Task: estimate the PBEsol+SOC result for rhombohedral Sc₂Pd₃Pt in R-3m, #166 (keeping the Sc₂Co₃Pt lattice).
Answer: computed energy band gap 0.00 eV

Task: estimate the DD-PBE0 result for rhombohedral GaAl₃BP₅ in R3m, #160.
Answer: computed energy band gap 1.61 eV

Task: estimate the PBEsol+D3(BJ) result for β-tellurium trioxide (ε_[0001] = +3%, uniaxial).
Answer: computed energy band gap 1.27 eV
Experiment gives unstrained TeO3 (R-3c) a band gap of 3.1 eV (reanalysis of a published diffuse reflectance spectrum).

Q: What does PBEsol give for InGa5P3Sb3 in P3m1?
A: The computed energy band gap is 0.00 eV.